DFT results

Formula & Symmetry & System & Theory & Remark & Result & expt. \\
\hline
InAl$_2$P$_3$ & Pmm2 & - & PBEsol & - & calculated smallest valence-to-conduction band gap at the same k-point 1.460 eV & - \\
GeSi7 & R3 & - & PBEsol & - & V/N 18.3 Å³/atom & - \\
TiMoN & I-4m2 & biaxial ε$_∥$ = -1.6%, (001) plane & r2SCAN & - & V/N 11.7 Å³/atom & - \\
cubic caesium tin bromide & Pm-3m & uniaxial strain ∥ [110]: +2%, transverse dimensions constant & PBE & - & hole eff. mass (directional harmonic avg.) 0.084 m_0; total energy per atom referenced to zero strain 1.503 meV/atom; uniaxial stress (tension positive) 0.572 GPa & - \\
LiFePO4 & R-3 & - & PBE & not the ground state & V/N 11.7 Å³/atom & LiFePO4 (Pnma): volume 10.40 Å³/atom (293 K, diffraction) \\
Li$_3$Te$_4$NbO$_{12}$ & P1 & - & PBE & - & formation enthalpy -1.58 eV per atom & - \\
Cs$_2$SrCo$_2$F$_8$ & R-3m & - & PBE+U & - & formation enthalpy -2.91 eV per atom & - \\
Cd3HgS4 & P3m1 & - & Stillinger-Weber (force field) & - & V/N 24.9 Å³/atom & - \\
BiVS4 & P-6m2 & spins alternating (0001) planes & PBE+D3(BJ) & - & V/N 20.1 Å³/atom & - \\
NiAsP$_4$ & Pna2$_1$ & - & PBE & - & total magnetic moment per atom 0.00 Bohr magnetons per atom & - \\
In$_2$NP & P3m1 & - & AM05 & - & V/N 20.6 Å³/atom & - \\
Ba$_2$InBi & Amm2 & sheared by +1.2% between the [100] and [001] axes & WC & - & density of states within about 0.2 eV of the Fermi energy 0.527 states/eV per atom; avg. Fermi velocity v$_F$ 3.671 10⁵ m/s; total energy per atom referenced to zero strain 0.150 meV/atom; τ 0.099 GPa & - \\
NaMgBO$_3$ & C2/c & - & r2SCAN+D3(BJ)-ATM & - & V/N 9.8 Å³/atom & volume 10.02 Å³/atom (295 K, diffraction) \\
TiVCrN3 & P3m1 & - & PBE & - & V/N 9.1 Å³/atom & - \\
B2 ruthenium monoaluminide & Pm-3m & - & PBEsol & - & elastic stiffness c44 135.3 GPa; polycrystalline Poisson's ratio ν (Hill average) 0.276; longitudinal sound velocity v$_l$ (polycrystalline) 6.801 km s⁻¹; polycrystalline shear wave velocity 3.780 km s⁻¹; Debye temperature Θ$_D$ from the average sound velocity 530.0 K & Poisson's ratio 0.28 (polycrystal, experimental column of Table 8) \\
Ga$_2$AsSb & Pmm2 & biaxial ε$_∥$ = -2%, (001) plane & PBE & - & a-axis lattice constant 4.156 angstrom; b-axis lattice constant 12.51 angstrom; unit-cell edge length c 6.065 angstrom; D$_{calc}$ 5.309 g cm⁻³; ⟨d$_{NN}$⟩ 2.540 angstrom; minimum distance from Sb to its nearest neighbors 2.625 angstrom & - \\